DFT results

When ordered Ga₀.₅Al₀.₅P (space group P3m1, no. 156) is calculated with PBEsol, the second-order elastic constant C33 is 180.5 GPa, the second-order elastic constant C44 is 38.58 GPa, the Poisson's ratio (Hill) is 0.265, the HV (empirical estimate) is 7.215 GPa, the longitudinal sound velocity vl (polycrystalline) is 6.783 km s⁻¹ and the aggregate shear-wave velocity VS is 3.837 km s⁻¹.

When hexagonal La₂O₂S (space group P3̄m1, no. 164) is calculated with PBEsol, the second-order elastic constant C33 is 166.3 GPa, the second-order elastic constant C44 is 64.48 GPa, the Poisson's ratio (Hill) is 0.287, the longitudinal sound velocity vl (polycrystalline) is 5.503 km s⁻¹, the aggregate shear-wave velocity VS is 3.006 km s⁻¹ and the θD from elastic constants is 372.7 K.

We ran PBEsol on matlockite (PbFCl) and found that its second-order elastic constant C33 is 71.60 GPa, its second-order elastic constant C44 is 20.79 GPa, its Poisson's ratio (Hill) is 0.337, its longitudinal sound velocity vl (polycrystalline) is 3.438 km s⁻¹, its aggregate shear-wave velocity VS is 1.705 km s⁻¹ and its θD from elastic constants is 210.7 K.

We ran PBEsol on ordered Sc₀.₅Al₀.₅N (space group R3̄m, no. 166) and found that its second-order elastic constant C33 is 510.7 GPa, its second-order elastic constant C44 is 143.9 GPa, its Poisson's ratio (Hill) is 0.220, its longitudinal sound velocity vl (polycrystalline) is 10.25 km s⁻¹, its aggregate shear-wave velocity VS is 6.137 km s⁻¹ and its θD from elastic constants is 946.0 K.

When GaBPSb (space group P3m1) (+1.5% biaxial strain in the (0001) plane) is calculated with PBEsol, the second-order elastic constant C33 is 226.0 GPa, the second-order elastic constant C44 is 47.17 GPa, the elastic strain energy is 5.398 meV atom⁻¹, the Poisson's ratio (Hill) is 0.192, the longitudinal sound velocity vl (polycrystalline) is 5.772 km s⁻¹ and the aggregate shear-wave velocity VS is 3.562 km s⁻¹.

When matlockite-type BaFI is calculated with PBEsol, the second-order elastic constant C33 is 34.89 GPa, the second-order elastic constant C44 is 21.78 GPa, the Poisson's ratio (Hill) is 0.282, the longitudinal sound velocity vl (polycrystalline) is 3.169 km s⁻¹, the aggregate shear-wave velocity VS is 1.745 km s⁻¹ and the θD from elastic constants is 191.3 K. In experiments on BaFI (P4/nmm), the C33 is 31.9 GPa (sound velocities) and the C44 is 19.2 GPa (sound velocities).

We ran PBEsol on TiNb₂CN₂ (space group P6̄m2, no. 187) and found that its second-order elastic constant C33 is 786.4 GPa, its second-order elastic constant C44 is 119.6 GPa, its unscreened plasma energy averaged over polarisation directions is 4.221 eV, its Drude plasma frequency for light polarized in the basal plane is 4.435 eV, its intraband plasma frequency ωp (E ∥ c) is 3.754 eV and its (ρλ)_avg over directions is 9.247 10⁻¹⁶ Ω m².

We ran PBEsol on alpha-AlH₃ (at 3 GPa) and found that its second-order elastic constant C33 is 142.5 GPa, its second-order elastic constant C44 is 65.26 GPa, its Poisson's ratio (Hill) is 0.117, its longitudinal sound velocity vl (polycrystalline) is 8.652 km s⁻¹, its aggregate shear-wave velocity VS is 5.701 km s⁻¹ and its θD from elastic constants is 950.3 K.

We ran PBEsol on NaYS₂ (space group R3̄m, no. 166) (at 1 GPa) and found that its second-order elastic constant C33 is 73.86 GPa, its second-order elastic constant C44 is 30.33 GPa, its Poisson's ratio (Hill) is 0.237, its longitudinal sound velocity vl (polycrystalline) is 5.404 km s⁻¹, its aggregate shear-wave velocity VS is 3.171 km s⁻¹ and its θD from elastic constants is 375.6 K.

When Hf₂Ge (space group I4/mcm, no. 140) is calculated with PBEsol, the second-order elastic constant C33 is 279.8 GPa, the second-order elastic constant C44 is 119.0 GPa, the Poisson's ratio (Hill) is 0.218, the longitudinal sound velocity vl (polycrystalline) is 4.684 km s⁻¹, the aggregate shear-wave velocity VS is 2.814 km s⁻¹ and the θD from elastic constants is 348.9 K.

When LuBS₃ (space group R3̄c, no. 167) is calculated with PBEsol, the second-order elastic constant C33 is 76.87 GPa, the second-order elastic constant C44 is 31.52 GPa, the Poisson's ratio (Hill) is 0.329, the longitudinal sound velocity vl (polycrystalline) is 4.918 km s⁻¹, the aggregate shear-wave velocity VS is 2.482 km s⁻¹ and the θD from elastic constants is 303.2 K.

We ran PBEsol on RuO₂ (space group P4₂/mnm, no. 136) and found that its second-order elastic constant C33 is 579.0 GPa, its second-order elastic constant C44 is 115.3 GPa and its Poisson's ratio (Hill) is 0.347.

When ZrTaNb₂N₄ (space group P4mm, no. 99) is calculated with PBEsol, the second-order elastic constant C33 is 531.4 GPa, the second-order elastic constant C44 is 85.72 GPa, the Poisson's ratio (Hill) is 0.316, the longitudinal sound velocity vl (polycrystalline) is 7.087 km s⁻¹, the aggregate shear-wave velocity VS is 3.678 km s⁻¹ and the θD from elastic constants is 554.5 K.

We ran PBEsol on rutile-type SiO₂ and found that its second-order elastic constant C33 is 720.5 GPa, its second-order elastic constant C44 is 244.1 GPa, its Poisson's ratio (Hill) is 0.208, its longitudinal sound velocity vl (polycrystalline) is 11.67 km s⁻¹, its aggregate shear-wave velocity VS is 7.084 km s⁻¹ and its θD from elastic constants is 1174 K. Experimentally, SiO2 (P42/mnm) has a C33 of 776 GPa (stishovite (rutile structure), 298 K), a C44 of 258 GPa (stishovite, Brillouin scattering), a Poisson's ratio of 0.204 (ultrasonic sound velocities), a longitudinal speed of sound of 11.7 km/s (stishovite, 298 K, isotropic average from elastic moduli), a transverse speed of sound of 7.36 km/s (stishovite, 298 K, isotropic average from elastic moduli) and a Debye temperature of 1152 K (stishovite, 298 K).

We ran PBEsol on LiBGeSe4 (space group I-4) and found that its second-order elastic constant C33 is 49.37 GPa, its second-order elastic constant C44 is 26.47 GPa, its Poisson's ratio (Hill) is 0.288, its longitudinal sound velocity vl (polycrystalline) is 3.653 km s⁻¹, its aggregate shear-wave velocity VS is 1.992 km s⁻¹ and its θD from elastic constants is 235.6 K.

We ran r2SCAN on NaIn2 (space group P63/mmc) and found that its second-order elastic constant C33 is 38.80 GPa, its second-order elastic constant C44 is 10.20 GPa, its Poisson's ratio (Hill) is 0.281, its longitudinal sound velocity vl (polycrystalline) is 3.179 km s⁻¹, its aggregate shear-wave velocity VS is 1.754 km s⁻¹ and its θD from elastic constants is 195.5 K.

When BaMg2Bi2 (space group P-3m1) is calculated with PBEsol, the second-order elastic constant C33 is 59.62 GPa, the second-order elastic constant C44 is 25.67 GPa, the Poisson's ratio (Hill) is 0.237, the longitudinal sound velocity vl (polycrystalline) is 3.296 km s⁻¹, the aggregate shear-wave velocity VS is 1.935 km s⁻¹ and the θD from elastic constants is 198.5 K.

When tetragonal SiS2 (space group I-42d) (-3% biaxial strain in the (001) plane) is calculated with PBEsol, the second-order elastic constant C33 is 57.21 GPa, the second-order elastic constant C44 is 37.27 GPa, the elastic strain energy is 2.614 meV atom⁻¹, the direction-averaged in-plane stress σip (positive for tension) is -0.628 GPa, the Poisson's ratio (Hill) is 0.218 and the longitudinal sound velocity vl (polycrystalline) is 4.850 km s⁻¹.

We ran PBEsol on CuPt-type In₀.₅Al₀.₅P and found that its second-order elastic constant C33 is 144.3 GPa, its second-order elastic constant C44 is 33.36 GPa, its Poisson's ratio (Hill) is 0.285, its HV (empirical estimate) is 5.738 GPa, its longitudinal sound velocity vl (polycrystalline) is 5.840 km s⁻¹ and its aggregate shear-wave velocity VS is 3.201 km s⁻¹.

We ran PBEsol on ordered In₀.₅Al₀.₅N (space group P3m1, no. 156) and found that its second-order elastic constant C33 is 333.2 GPa, its second-order elastic constant C44 is 62.41 GPa, its Poisson's ratio (Hill) is 0.297, its HV (empirical estimate) is 11.48 GPa, its longitudinal sound velocity vl (polycrystalline) is 6.947 km s⁻¹ and its aggregate shear-wave velocity VS is 3.731 km s⁻¹.

When chalcopyrite-type LiPN₂ is calculated with PBEsol, the second-order elastic constant C33 is 203.0 GPa, the second-order elastic constant C44 is 152.8 GPa, the Poisson's ratio (Hill) is 0.213, the longitudinal sound velocity vl (polycrystalline) is 9.563 km s⁻¹, the aggregate shear-wave velocity VS is 5.775 km s⁻¹ and the θD from elastic constants is 903.4 K.

We ran PBEsol on YPd₂Si₂ (space group I4/mmm, no. 139) and found that its second-order elastic constant C33 is 235.7 GPa, its second-order elastic constant C44 is 72.14 GPa, its Poisson's ratio (Hill) is 0.322, its longitudinal sound velocity vl (polycrystalline) is 5.581 km s⁻¹, its aggregate shear-wave velocity VS is 2.860 km s⁻¹ and its θD from elastic constants is 373.6 K.

When rutile MgF₂ (at 6 GPa) is calculated with PBEsol, the second-order elastic constant C33 is 231.4 GPa, the second-order elastic constant C44 is 56.97 GPa and the Poisson's ratio (Hill) is 0.342. As measured, MgF2 (P42/mnm) at ambient pressure has a C44 of 55.4 GPa (single crystal) and a Poisson's ratio of 0.271 (polycrystal, 293 K, hot pressed). As measured, MgF2 (tetragonal, P42/mnm) at ambient pressure has a C33 of 199 GPa (single crystal, 298 K).

When B₃As₂Sb (space group I4̄m2, no. 119) is calculated with LDA, the second-order elastic constant C33 is 256.1 GPa, the second-order elastic constant C44 is 135.1 GPa, the Poisson's ratio (Hill) is 0.153, the HV (empirical estimate) is 17.62 GPa, the longitudinal sound velocity vl (polycrystalline) is 7.031 km s⁻¹ and the aggregate shear-wave velocity VS is 4.498 km s⁻¹.